First-principles data

[PBE+D3(BJ)] zinc-blende AlP [F-43m]: computed E_gap = 1.63 eV; vs experiment: band gap 2.43 eV (zincblende, 300 K, indirect)
[HSE06@PBE] CsRbPtCl6 [F-43m]: computed E_gap = 3.38 eV
[PBEsol] CuAgI2 [P-4m2]: computed E_gap = 1.02 eV
[PBE] Li4Zn4As3P [P-43m]: computed E_gap = 0.75 eV
[r2SCAN] SrCaTiMnO6 [Pmmm]: computed E_gap = 0.33 eV
[PBE+D3] Li3Sb (lithium antimonide) [P6_3/mmc], (11-20) facet, film 6.8 angstroms in thickness: computed E_gap = 0.87 eV; vs experiment: bulk Li3Sb (α, Na3As type, P63/mmc): band gap 1.0 eV (thermal gap, approximate)
[HSE06@PBE] Ca3BN3 [P4/mmm], (110) surface, 5.1 Å film: computed E_gap = 1.89 eV
[HSE06@PBE] ferroelectric lithium niobate: computed E_gap = 5.46 eV; vs experiment: band gap 4.2 eV (trigonal, single crystal)
[LAK] BaNCSCl(010) slab [P2_1/m], film 4.6 angstroms in thickness: computed E_gap = 4.64 eV
[r2SCAN+rVV10] I-Cu2WS4 [I-42m], sheet, 4 layers: computed E_gap = 1.68 eV; vs experiment: Cu2WS4 (I-42m): optical gap 2.1 eV (roughly, at an unstated temperature, by diffuse reflectance, on a powder)
[LDA] ordered W0.2Mo0.8 [Fmmm]: computed E_gap = 0.00 eV
[PBEsol] AuAlTe2(11-20) slab [R3m], film 4.5 angstroms in thickness: computed E_gap = 1.95 eV